DFT results

- Fr2CuF6 (Fm-3m): r²SCAN lattice constant a 9.124 Å
- Fe4CoNi15 (P4/mmm), Al_Fe (site 1 of 2), x_Al = 12.5%: r²SCAN lattice constant a 3.502 Å, c-axis lattice parameter 17.64 Å, average of the 12 shortest interatomic distances from the doping site 2.493 Å, ΔV/V (per-atom volumes) 0.209 %
- In7Te10 (R32), Mg_In (site 1 of 3), 1 in every 14 substituted: r²SCAN lattice constant a 15.30 Å, c-axis lattice parameter 19.14 Å, average of the 4 shortest interatomic distances from the doping site 2.813 Å, ΔV/V (per-atom volumes) 0.051 %
- MoNi9Al2 (P4/mmm), Fe substituting for Ni (site 3 of 4), 1 in 36: r²SCAN lattice constant a 3.568 Å, c-axis lattice parameter 10.55 Å, average of the 12 shortest interatomic distances from the doping site 2.525 Å, ΔV/V (per-atom volumes) 0.415 %
- ordered Hf0.5Ti0.5I3 (P-31m): r2SCAN+rVV10 lattice constant a 7.217 Å, c-axis lattice parameter 6.526 Å
- CoPSe (Pca2_1): r²SCAN lattice constant a 5.577 Å, unit-cell parameter b 5.614 Å, c-axis lattice parameter 5.566 Å
- BaAgBiTe3 (P2_1/m), Se_Te (6-fold site), x_Se = 4.17%: HSE06 lattice constant a 9.390 Å, unit-cell parameter b 4.552 Å, c-axis lattice parameter 10.02 Å, average of the 6 shortest interatomic distances from the doping site 3.014 Å, ΔV/V (per-atom volumes) -0.383 %
- GeS2 (Fdd2), Ti substituting for Ge (site 1 of 2), 1 in 12: r²SCAN lattice constant a 11.70 Å, unit-cell parameter b 22.62 Å, c-axis lattice parameter 7.214 Å, average of the 4 shortest interatomic distances from the doping site 2.366 Å
- WFeIr2 (I4/mmm): PBEsol lattice constant a 3.827 Å, c-axis lattice parameter 7.497 Å, volumetric mass density 18.88 g/cc, mean nearest-neighbour (NN) spacing 2.679 Å, smallest interatomic separation 2.679 Å
- Be2Nb3 (P4/mbm): r²SCAN lattice constant a 6.507 Å, c-axis lattice parameter 3.363 Å [experiment: a = 6.49, c = 3.35 Å (D5a)]
- PtNiRu2 (P4mm): PBEsol lattice constant a 2.666 Å, c-axis lattice parameter 7.361 Å, volumetric mass density 14.47 g/cc, mean nearest-neighbour (NN) spacing 2.594 Å, average nearest-neighbor distance around Ru (CN = 12) 2.641 Å
- Fe5Co3B4 (Amm2), Ru_Fe (next to 4 B, 5 Co and 6 Fe), 1 in every 15 substituted: PBEsol lattice constant a 7.005 Å, unit-cell parameter b 4.163 Å, c-axis lattice parameter 7.120 Å, average of the 15 shortest interatomic distances from the doping site 2.488 Å, ΔV/V (per-atom volumes) 1.304 %
- CdGeN2 (I-42d), Ag_Cd, x_Ag = 10%: r²SCAN lattice constant a 4.932 Å, c-axis lattice parameter 8.567 Å, average of the 4 shortest interatomic distances from the doping site 2.271 Å, ΔV/V (per-atom volumes) -0.207 %
- Fe2TlS2 (I4/mmm): PBEsol lattice constant a 3.632 Å, c-axis lattice parameter 12.72 Å, volumetric mass density 7.529 g/cc, mean nearest-neighbour (NN) spacing 2.375 Å, smallest interatomic separation 2.151 Å [experiment: a = 3.755, c = 13.35 Å (X-ray diffraction)]
- NiSi (Pmmn), Au_Si, 1 in every 16 substituted: r²SCAN lattice constant a 3.126 Å, unit-cell parameter b 3.131 Å, c-axis lattice parameter 4.726 Å, average of the 6 shortest interatomic distances from the doping site 2.552 Å, ΔV/V (per-atom volumes) 2.252 %
- MgRuAs (Pnma): r²SCAN lattice constant a 6.633 Å, unit-cell parameter b 4.064 Å, c-axis lattice parameter 7.169 Å
- Sc4Ge2N (I4/mmm): r²SCAN lattice constant a 4.240 Å, c-axis lattice parameter 14.23 Å, volumetric mass density 4.402 g/cc, mean nearest-neighbour (NN) spacing 2.369 Å, average nearest-neighbor distance around Ge (CN = 9) 2.945 Å
- IrPtSi4 (Fddd), Sb_Si, 1 in every 16 substituted: r²SCAN lattice constant a 8.161 Å, unit-cell parameter b 8.217 Å, c-axis lattice parameter 11.49 Å, average of the 10 shortest interatomic distances from the doping site 2.817 Å, ΔV/V (per-atom volumes) 3.075 %
- Ir2Ni5Ga (Fmmm), Al_Ga, 1 in every 4 substituted: r²SCAN lattice constant a 5.172 Å, unit-cell parameter b 7.134 Å, c-axis lattice parameter 10.26 Å, average of the 12 shortest interatomic distances from the doping site 2.559 Å, ΔV/V (per-atom volumes) -0.084 %
- Ti2Co3Al (Cmmm), Ta_Ti, 1 in every 8 substituted: r²SCAN lattice constant a 4.160 Å, unit-cell parameter b 12.48 Å, c-axis lattice parameter 2.968 Å, average of the 8 shortest interatomic distances from the doping site 2.555 Å, ΔV/V (per-atom volumes) 1.161 %
- Sb2SSe2 (R-3m): HSE06+D3 lattice constant a 3.962 Å, c-axis lattice parameter 28.75 Å, volumetric mass density 5.525 g/cc, mean nearest-neighbour (NN) spacing 2.787 Å, average spacing between neighboring layers 9.583 Å
- zinc-blende BeS (F-43m), Si substituting for S, 1 in 27: r²SCAN lattice constant a 4.882 Å, average of the 4 shortest interatomic distances from the doping site 2.254 Å, ΔV/V (per-atom volumes) 0.846 %
- Cu3Au-type VPt3, Mn_Pt, 1 in every 24 substituted: r²SCAN (remark: doubtful: the run may have ended in a false, metastable or unconverged electronic or spin state) lattice constant a 3.901 Å, average of the 12 shortest interatomic distances from the doping site 2.753 Å, ΔV/V (per-atom volumes) 0.153 %
- ordered In0.75Ga0.25Te (Cm): r2SCAN+D3(BJ) lattice constant a 7.360 Å, unit-cell parameter b 4.255 Å, c-axis lattice parameter 17.81 Å, volumetric mass density 5.557 g/cc, mean nearest-neighbour (NN) spacing 2.749 Å, average nearest-neighbor distance around Te (CN = 3) 2.805 Å
- CoPtNi2 (P4mm): r²SCAN lattice constant a 2.613 Å, c-axis lattice parameter 7.013 Å
- Zr2Ir3Ni3 (Pmmm): r²SCAN lattice constant a 3.865 Å, unit-cell parameter b 3.885 Å, c-axis lattice parameter 7.615 Å
- ZrTiPd2Si4 (Pm), Ge substituting for Si (site 4 of 4), 12.5% Ge: r²SCAN lattice constant a 4.872 Å, unit-cell parameter b 3.700 Å, c-axis lattice parameter 7.054 Å, average of the 9 shortest interatomic distances from the doping site 2.731 Å, ΔV/V (per-atom volumes) 1.455 %
- CdIn2S2Se2 (C2), Cl_S, 1 in every 10 substituted: r²SCAN lattice constant a 8.239 Å, unit-cell parameter b 11.47 Å, c-axis lattice parameter 5.845 Å, average of the 3 shortest interatomic distances from the doping site 2.706 Å, ΔV/V (per-atom volumes) 1.881 %
- ThPo2Br2 (C2/m), Se_Br, 1 in every 12 substituted: PBEsol lattice constant a 7.205 Å, unit-cell parameter b 14.47 Å, c-axis lattice parameter 7.389 Å, average of the 2 shortest interatomic distances from the doping site 2.762 Å, ΔV/V (per-atom volumes) -0.584 %
- SrPd4Si (Pmma): r²SCAN lattice constant a 7.895 Å, unit-cell parameter b 3.823 Å, c-axis lattice parameter 7.159 Å
- Co2B (I4/mcm), Sc_Co, 1 in every 16 substituted: r²SCAN lattice constant a 5.010 Å, c-axis lattice parameter 4.266 Å, average of the 15 shortest interatomic distances from the doping site 2.545 Å, ΔV/V (per-atom volumes) 3.729 %
- Bi2Sb4Se3Te6 (P1): r2SCAN+D3(BJ) lattice constant a 4.227 Å, unit-cell parameter b 10.51 Å, c-axis lattice parameter 11.21 Å